HSE06+BSE run on SrThBr6 (space group R-3), (0001) in-plane biaxial strain of +2% (remark: doubtful) finished: Eb (lowest direct exciton) = 1.652 eV, lowest bright exciton energy = 3.978 eV, index of refraction n at a wavelength of 589 nm accounting for electron-hole attraction = 1.953
r2SCAN+D3(BJ) run on magnesium aluminate spinel (space group Fd-3m), +2.4% [111] uniaxial strain finished: strain-induced change in total energy = 6.165 meV/atom, uniaxial tensile stress (negative in compression) = 8.819 GPa
HSE06 run on HfAl2Mn3 (space group P4/mmm) finished: lowest q = 0 optical phonon frequency ν_opt (minus sign if imaginary) = 110.9 1/cm
r2SCAN run on Ga5N3As2 (space group R3m), (10-10) in-plane biaxial strain of -2% finished: c-axis lattice parameter = 42.89 Å, theoretical density = 5.951 g/cc, nearest-neighbor distance averaged over all atoms = 2.048 Å, shortest bond length from N to its first coordination sphere = 1.915 Å, longest N–X distance (X = first-shell neighbor) = 2.119 Å, (10-10) out-of-plane strain = 1.551 %
r2SCAN run on TaMoN (space group P4/nmm) finished: V/N = 12.3 Å³/atom; vs observed: volume 12.34 Å³/atom (diffraction)
r2SCAN run on TiMoRu (space group P4/nmm) finished: V/N = 14.9 Å³/atom
r2SCAN+rVV10 run on Bi2CrInO6 (space group R3) finished: E_f = -1.74 eV per atom
r2SCAN run on NaLiSe (space group P42/mmc) finished: V/N = 22.3 Å³/atom
r2SCAN run on W2RhNi (space group Pmm2) finished: electron-phonon interaction constant lambda = 0.376, electronic mean free path at T = 300 K = 6.183 nm
PBEsol run on RuAl7 (space group Pmmm) finished: V/N = 15.2 Å³/atom
HSE06 run on Ti3Cu4 (space group I4/mmm), (001) in-plane biaxial strain of +1% finished: theoretical band-gap energy = 0.00 eV
PET-OMat-S (machine-learned potential) run on La2MgCd (space group P4/mmm) finished: lowest q = 0 optical phonon frequency ν_opt (minus sign if imaginary) = 77.53 1/cm
PBEsol run on RbLiCdO2 (space group P3m1) finished: directional harmonic mean hole mass ⟨1/mh*⟩⁻¹ = 0.929 m0, GH = 30.24 GPa, Hill Young's modulus EH = 78.02 GPa, C11 = 92.80 GPa, C12 = 36.96 GPa
PBEsol+DMFT run on Ti2GaN (space group R-3m) finished: theoretical band-gap energy = 0.00 eV
r2SCAN run on ordered Ge0.5Si3.5C (space group R3m) finished: bulk modulus = 110 GPa
PET-OMat-S (machine-learned potential) run on Ba2MnZn2As2O2 (space group I4/mmm), (001) in-plane biaxial strain of +1% (remark: without LO-TO splitting) finished: top zone-centre optical mode = 388 1/cm